DFT results

[r²SCAN+SOC] tetragonal W2Ta2Si7Ge in No. 107: E_form = -0.3 eV/atom
[TASK] cubic NbCoPb in No. 216, in the NbIrPb lattice: largest local spin magnetic moment μ_spin = 0.914 μB
[SevenNet-0 (machine-learned potential)] cubic Zr3TaN in No. 221: bulk modulus B = 147 GPa
[DFT (r2SCAN)] trigonal TiMoGeC3 in No. 156, in the TiMoSiC3 lattice (remark: without LO-TO splitting): highest Γ-point phonon frequency = 814 cm^-1
[rev-vdW-DF2] La3Zn2Sn2 in Immm: DOS within ~0.4 eV of E_F = 0.878 states/eV per atom
[hybrid DFT (HSE06)] rhombohedral Zn2AlGa3O8 in No. 166: calculated energy band gap = 4.7 eV
[DFT (LDA)] trigonal Mo2Ru3Ni in No. 156 (remark: doubtful: it includes the strain energy of another functional's geometry): E_form = 0.1 eV/atom
[DFT (LDA)] triclinic In3Ga3SeS2Te3 in No. 1: V/N = 26 Å^3/atom
[rVV10] GeTe in Cmcm: DOS within ~0.2 eV of E_F = 0.285 states/eV per atom, mean Fermi speed = 4.387 10⁵ m/s
[MACE-MPA-0 (machine-learned potential)] cubic Rb2KRhF6 in No. 225: V/N = 19 Å^3/atom [experiment: volume = 17.48 Å³/atom (diffraction)]
[DFT (r2SCAN)] monoclinic BeZn4Se2Te3 in No. 8, at p = 3 GPa: cell parameter a = 21.12 Å, cell parameter along the b axis = 4.068 Å, lattice parameter c = 5.743 Å, ρ = 5.672 g/cm3, average nearest-neighbor distance ⟨d_NN⟩ = 2.415 Å, shortest Te–X distance (X in the first shell) = 2.422 Å
[DSH] rhombohedral Ba4N2HI in No. 166: calculated minimum direct band gap = 2.809 eV
[DFT (r2SCAN)] SrZn3Al4 in P4/mmm: DOS within ~0.2 eV of E_F = 0.280 states/eV per atom
[DFT (LDA)] trigonal NiPS in No. 156: DOS within ~0.2 eV of E_F = 0.444 states/eV per atom, mean Fermi speed = 6.240 10⁵ m/s
[r²SCAN+D3(BJ)-ATM] rhombohedral ZnAl4Sb4S in No. 160, shear strain of +2.25% between the [0001] and [1-100] directions: strain energy = 1.187 meV atom⁻¹, shearing stress (τ) = 0.613 GPa
[DFT (PBEsol)] monoclinic Ag2CdSiSe2Te2 in No. 5: bulk modulus B = 49 GPa
[DFT (PBEsol)] orthorhombic NbNi2 in No. 63: minimum optical phonon frequency ω_min at the Γ point (imaginary modes negative) = 64.28 cm^-1, dimensionless electron–phonon coupling λ_el-ph = 0.386, 300 K electron mean free path = 6.087 nm
[hybrid DFT (HSE06)] Cs2NaIrO6 in Fm-3m: calculated minimum direct band gap = 1.486 eV
[DFT (r2SCAN)] chalcopyrite silver aluminium selenide, at p = 1.5 GPa: cell parameter a = 5.963 Å, lattice parameter c = 10.81 Å, ρ = 5.058 g/cm3, average nearest-neighbor distance ⟨d_NN⟩ = 2.446 Å, shortest Se–X distance (X in the first shell) = 2.382 Å, largest Se–ligand distance in the first coordination shell = 2.639 Å [experiment: AgAlSe2 (chalcopyrite, I-42d) at ambient pressure: a = 5.968, c = 10.77 Å (298 K), density = 5.07 g/cm³ (X-ray)]
[DFT (PBEsol)] tetragonal NiAgAl4 in No. 123: DOS within ~0.2 eV of E_F = 0.361 states/eV per atom
[DFT (PBEsol)] orthorhombic BiAsOS2 in No. 46: ρ = 6.371 g/cm3, average nearest-neighbor distance ⟨d_NN⟩ = 2.291 Å, cell parameter a = 5.361 Å, cell parameter along the b axis = 6.912 Å, lattice parameter c = 10.24 Å
[HSE12+SOC] Zn8S7Se in P3m1: calculated minimum direct band gap = 2.988 eV
[DFT (PBEsol)] tetragonal SrGaAlS4 in No. 125, in the SrGaAlSe4 lattice: calculated minimum direct band gap = 2.469 eV
[DFT (r2SCAN)] triclinic Co3Nb2O8 in No. 2: minimum optical phonon frequency ω_min at the Γ point (imaginary modes negative) = 128.8 cm^-1
[DFT (PBEsol)] CaAuO2 in C2/m: shear sound speed (polycrystalline) = 2.207 km/s, Debye characteristic temperature from elastic data = 307.2 K
[HSE06+D3(BJ)] YBrCl2 in P1: E_form = -2.5 eV/atom
[PET-MAD-S 1.6 (machine-learned potential)] hexagonal Zr3C2Si in No. 194 (remark: without LO-TO splitting): highest Γ-point phonon frequency = 625 cm^-1
[DFT (PBEsol)] orthorhombic BaP in No. 71 (remark: without LO-TO splitting): highest Γ-point phonon frequency = 432 cm^-1
[DFT (r2SCAN)] TiNi2Al in Fm-3m: DOS within ~0.2 eV of E_F = 0.818 states/eV per atom, mean Fermi speed = 3.046 10⁵ m/s
[DFT (PBEsol)] rhombohedral MgHg2ZnTe4 in No. 160: E_form = -0.4 eV/atom
[DFT (PBEsol)] orthorhombic NbMo2Al9 in No. 69: DOS within ~0.4 eV of E_F = 0.404 states/eV per atom, maximum zone-centre vibrational frequency of the computational cell = 403.0 cm^-1
[SCAN] trigonal Sc2HfRh2 in No. 164: V/N = 19 Å^3/atom